DFT results

r²SCAN gives Ca2MgS3 (calcium magnesium sulfide) (space group Immm) a volume of 21.3 Å³/atom. r²SCAN predicts that SrZrSe3 (strontium zirconium selenide) (space group Pnma) has a volume of 26.2 Å³/atom. GGA-PBEsol predicts that Ti2Si (space group P63/mmc) has a volume of 14.6 Å³/atom. r²SCAN predicts that FeAu4Zn3 intermetallic (space group P4/mmm) has a volume of 15.5 Å³/atom. SevenNet-0 (machine-learned potential) predicts that MgGa5O8 (magnesium gallium oxide) (space group F-43m) has a volume of 11.0 Å³/atom. r2SCAN+rVV10 predicts that CaCo2N2 (calcium cobalt nitride) (space group I4/mcm) has a volume of 13.5 Å³/atom. HSE predicts that TaNbVO6 (tantalum niobium vanadium oxide) (space group Cm) has a volume of 12.5 Å³/atom. r2SCAN+rVV10 predicts that ordered BaTa0.5Nb0.5O3 (space group Fm-3m) has a volume of 13.7 Å³/atom. GGA-PBEsol predicts that Cd4FeOSe4 (space group I-4) has a volume of 23.9 Å³/atom. SevenNet-0 (machine-learned potential) gives Mg4Rh3Cu (space group I4/mmm) a volume of 15.3 Å³/atom. PET-OMAD-S (machine-learned potential) gives PdPt2Pb7 intermetallic (space group Fmm2) a volume of 24.8 Å³/atom. r²SCAN gives V5Mn6Si (vanadium manganese silicide) (space group Cmmm) (remark: doubtful) a volume of 13.2 Å³/atom. PET-MAD-S 1.6+D3(BJ) (machine-learned potential) gives KInAs (potassium indium arsenide) (space group P-1) a volume of 30.4 Å³/atom. r²SCAN gives CdMg5Te6 (cadmium magnesium telluride) (space group Cm) a volume of 34.0 Å³/atom. EAM (force field) predicts that Au3Cu2 intermetallic (space group P-3m1) has a volume of 15.9 Å³/atom. r²SCAN gives SrLaSi3 (strontium lanthanum silicide) (space group Cmcm) a volume of 23.8 Å³/atom. r²SCAN predicts that Ga8PtNiIr2Sr4 (space group Cm) has a volume of 21.2 Å³/atom. GGA-PBEsol gives ScZrRh6 intermetallic (space group P4/mmm) a volume of 14.8 Å³/atom. r²SCAN predicts that RuTlF6 (space group R-3m) has a volume of 16.1 Å³/atom. r²SCAN predicts that Y4CuIn (space group P21/m) has a volume of 27.0 Å³/atom. MACE-MPA-0 (machine-learned potential) predicts that MoPd5Cu2 (space group Fmmm) has a volume of 14.5 Å³/atom. GGA-PBEsol gives β′-CdAg a volume of 18.2 Å³/atom. As measured, it has a volume of 18.46 Å³/atom (diffraction). GGA-PBEsol predicts that Ti2CoGa intermetallic (space group P4/mmm) has a volume of 13.9 Å³/atom. GGA-PBEsol predicts that elpasolite NiNaRb2F6 (remark: doubtful) has a volume of 14.5 Å³/atom.